Computed values

Task: estimate the r²SCAN result for a gold substitutional on cadmium (site 4 of 7) in Cd7Se2Te5 [R3m, #160] (sublattice concentration 1/21) (remark: doubtful: the moment doesn't fit the electron count, so bands are partly filled on this k-mesh).
Answer: calculated max. energy gap near EF 0.641 eV and calculated ε(lowest unoccupied) − ε(highest occupied) 0.000 eV
In experiments on Cd7Se2Te5 (alloy, F-43m), the band gap is 1.39 eV (film, 295 K, band-edge).

Task: estimate the r²SCAN result for an aluminum substitutional on chromium in rock-salt chromium nitride (12.5% Al-doped) (remark: not the ground state).
Answer: density of states within about 0.4 eV of the Fermi energy 0.370 states/eV per atom, spin polarization P close to the Fermi level 83.41 %, total magnetization of the cell 20.71 μ_B and maximum local spin moment 2.656 μ_B

Q: What does GW (G₀W₀@r2SCAN) give for MgBaAsF [P4/nmm, #129]?
A: The calculated electronic band gap is 2.57 eV.

Task: estimate the r²SCAN result for a hydrogen substitutional on oxygen (site 3 of 4) in monocalcium aluminate [P2_1/m, #11] (6.25% H-doped).
Answer: calculated max. energy gap near EF 4.848 eV

Q: What does HSE06 give for a platinum substitutional on tantalum in TaLaBa2O6 [R-3, #148] (sublattice concentration 1/4)?
A: The calculated max. energy gap near EF is 2.995 eV, the total magnetization of the cell is 1 μ_B and the maximum local spin moment is 0.479 μ_B.

Q: What does PBEsol give for a neutral Rh-on-Mo antisite in WMoRh2 [Pmm2] (32-atom cell)?
A: The density of states within about 0.4 eV of the Fermi energy is 0.715 states/eV per atom.

Q: What does r2SCAN+SOC give for the (11-20) surface of AuCaBa2 [R3m, #160] (6.7 Å thick film)?
A: The density of states within about 0.2 eV of the Fermi energy is 1.247 states/eV per atom.

Q: What does HSE06 give for a magnesium substitutional on tin in SnAu3Sb2 [I4/mmm, #139] (sublattice concentration 1/5) (remark: doubtful: it includes the strain energy of another functional's geometry)?
A: The substitutional energy is -0.70 eV.

Q: What does SevenNet-0 (machine-learned potential) give for CuAuSi [F-43m, #216]?
A: The bulk elastic modulus is 105 GPa.

Task: estimate the r2SCAN+rVV10 result for a neutral aluminum monovacancy (site 8 of 9) in Al9NiPt5 [P3m1, #156] (45-atom host supercell).
Answer: density of states within about 0.4 eV of the Fermi energy 0.244 states/eV per atom

Q: What does r2SCAN+D3(BJ)-ATM give for a bismuth substitutional on tellurium (site 2 of 3) in Zn2SeTe [Cm, #8] (sublattice concentration 1/9) (remark: doubtful)?
A: The substitutional energy is 2.14 eV.

Q: What does HSE06 give for a freestanding sheet of GeBi2Se4 [R-3m, #166] (layer number N = 1)?
A: The calculated electronic band gap is 1.28 eV.

Q: What does SevenNet-l3i5 (machine-learned potential) give for WB4 [P63/mmc]?
A: The cell volume per atom is 8.5 A^3/atom.

Q: What does MACE-MPA-0 (machine-learned potential) give for InTl2N3O6 [C2, #5]?
A: The cell volume per atom is 17.9 A^3/atom.

Q: What does HSE06 give for the (100) surface of silver thioarsenate [Pmn2_1, #31] (7.7 Å thick film)?
A: The E_vac − E_CBM is 3.82 eV.

Task: estimate the PBEsol result for Ni2MnSr3O9 [P-3m1, #164] (remark: doubtful).
Answer: cell volume per atom 10.7 A^3/atom

Task: estimate the PET-OMat-S (machine-learned potential) result for a neutral Ir vacancy in BaIr [P63/mmc] (32-atom cell, Ba-rich).
Answer: formation enthalpy 1.35 eV

Q: What does HSE06 give for W6Lu3LaO24 [P1, #1]?
A: The onset energy of strong light absorption (abs. coeff. 10/μm) is 5.455 eV, the power reflection coefficient at 589 nm is 12.34 %, the optical constant n at 589 nm is 2.083, the extinction coefficient at 589 nm is 0.000, the optical constant n at 193 nm is 2.683 and the extinction coefficient at 193 nm is 1.031.

Task: estimate the PBEsol result for neutral interstitial cobalt in Au2Co3Ta2 [R-3m, #166] (28-atom cell, chemical potentials of the pure elements) (remark: doubtful).
Answer: formation enthalpy 0.39 eV

Task: estimate the HSE06 result for a neutral B-on-Rh antisite in MgRh3B [Pm-3m] (35-atom cell).
Answer: density of states within about 0.4 eV of the Fermi energy 0.477 states/eV per atom

Q: What does SOGGA give for Pd4Ca3Sr [P4/mmm, #123]?
A: The density of states within about 0.4 eV of the Fermi energy is 0.392 states/eV per atom.

Q: What does r2SCAN+rVV10 give for ZnTl13Ba7S14 [R3, #146]?
A: The maximum local spin moment is 0.102 μ_B.

Task: estimate the PBEsol result for the (010) surface of TiSnS4 [P21/c] (9.2 Å film).
Answer: calculated lowest direct bandgap 0.607 eV

Q: What does vdW-DF2 give for the (001) surface of MnCo2 [Cmcm] (3.9 Å film)?
A: The WF is 5.39 eV.

Task: estimate the DD-r2SCANH result for Cd4Ac4As3PO4 [I4mm, #107].
Answer: calculated electronic band gap 1.93 eV

Task: estimate the r²SCAN result for La4PoTe3 [Pm-3m, #221].
Answer: heat of formation -1.75 eV per atom

Q: What does r²SCAN give for a cadmium substitutional on titanium in geikielite (magnesium titanate) [R-3, #148] (7.14% Cd-doped)?
A: The total magnetization of the cell is 2 μ_B and the maximum local spin moment is 0.355 μ_B.

Task: estimate the r²SCAN result for a neutral selenium monovacancy in CdBa2Se2F2 [P-4m2, #115] (28-atom host supercell).
Answer: calculated max. energy gap near EF 1.109 eV and calculated ε(lowest unoccupied) − ε(highest occupied) 1.109 eV

Task: estimate the HSE06 result for the (110) surface of Pd3CoFe2 [P4/mmm, #123] (11.2 Å thick film).
Answer: calculated electronic band gap 0.00 eV

Task: estimate the r2SCAN+D3(BJ)-ATM result for a neutral calcium monovacancy (5-fold site) in PdCa3Ba [I4mm, #107] (25-atom cell, chemical potentials of the pure elements).
Answer: formation enthalpy 1.01 eV

Task: estimate the PBEsol result for a freestanding sheet of InLiI4O12.
Answer: E_vac − E_CBM 3.77 eV

Q: What does vdW-DF-cx give for the (010) surface of Hf3PTe3 [P21/m] (5.7 Å film)?
A: The density of states within about 0.2 eV of the Fermi energy is 0.405 states/eV per atom.